- orthorhombic CsEuScF₇ (space group Cmcm): the Hubbard-I limit (on PBEsol, with multiplets scaled to measurement) Δ_CT (occupied bands → 4f states) 4.75 eV, mean lanthanide oxidation state in the Hubbard-I limit 3